{"compound": "LaSeF", "space_group": "P6₃/mmc, #194", "method": "HSE06 hybrid DFT", "calculated band gap E_g [eV]": 2.6, "expt.": "band gap 2.81 eV (powder, diffuse reflectance)"}
{"compound": "ZrGe₈Si₃Se₂₄", "space_group": "C2, #5", "method": "HSE06 hybrid DFT", "calculated band gap E_g [eV]": 2.0}
{"compound": "Hf₁₁MoN₁₆", "space_group": "P4̄, #81", "method": "r2SCANh", "calculated band gap E_g [eV]": 0.7}
{"compound": "LaBiAl₂O₆", "space_group": "R3, #146", "method": "HSE06 hybrid DFT", "calculated band gap E_g [eV]": 4.7}
{"compound": "TlAgO₂", "space_group": "R3̄m, #166", "method": "r2SCAN meta-GGA", "calculated band gap E_g [eV]": 0.0}
{"compound": "Ag₂₃SnTcSb₇O₃₂", "space_group": "C2, #5", "method": "r2SCAN meta-GGA", "calculated band gap E_g [eV]": 0.5}
{"compound": "NaCuSe", "space_group": "P4/nmm, #129", "method": "r2SCAN meta-GGA", "calculated band gap E_g [eV]": 0.6}
{"compound": "TaNbO4F2", "space_group": "Pnma", "system": "start: r²SCAN", "method": "GW (G0W0@r2SCAN)", "calculated band gap E_g [eV]": 4.5}
{"compound": "SnGe₈As", "space_group": "R3̄m, #166", "method": "r2SCAN+rVV10", "calculated band gap E_g [eV]": 0.0}
{"compound": "IrPt4", "space_group": "R-3m", "method": "r2SCAN meta-GGA", "calculated band gap E_g [eV]": 0.0}
{"compound": "V₃Ni₁₃Zn₂", "space_group": "Cmmm, #65", "method": "HSE06 hybrid DFT", "calculated band gap E_g [eV]": 0.0}
{"compound": "PbSc₂S₄", "space_group": "Fd3̄m, #227", "method": "HSE06 hybrid DFT", "calculated band gap E_g [eV]": 1.9}
{"compound": "filled skutterudite LaRu₄As₁₂", "method": "r2SCAN meta-GGA", "calculated band gap E_g [eV]": 0.0, "expt.": "band gap 0 eV (filled skutterudite, a metal, no gap)"}
{"compound": "Th₂Ir₂Pt₄Ga", "space_group": "R3̄m, #166", "method": "r2SCAN meta-GGA", "calculated band gap E_g [eV]": 0.0}
{"compound": "LaCrSi2", "space_group": "Cmcm", "method": "r2SCAN meta-GGA", "calculated band gap E_g [eV]": 0.0}
{"compound": "Li₃Ag₂Al₃Se₆Br₂", "space_group": "I4̄3m, #217", "method": "HSE06 hybrid DFT", "calculated band gap E_g [eV]": 3.3}